Tl2PbZrS4 (space group C2/c), (100) surface by r2SCAN → ionisation energy 4.47 eV
LaTiGe3 (space group P63/mmc) by r2SCAN → G 68 GPa, Young's modulus of elasticity 164 GPa
BiAl31N32 (space group P-43m) by r2SCAN → heat of formation -1.49 eV/atom
Li2ZrTeO6 (space group R3) by HSE06 → atomic volume 10.7 A^3/atom [lab value: volume 10.69 Å³/atom (diffraction)]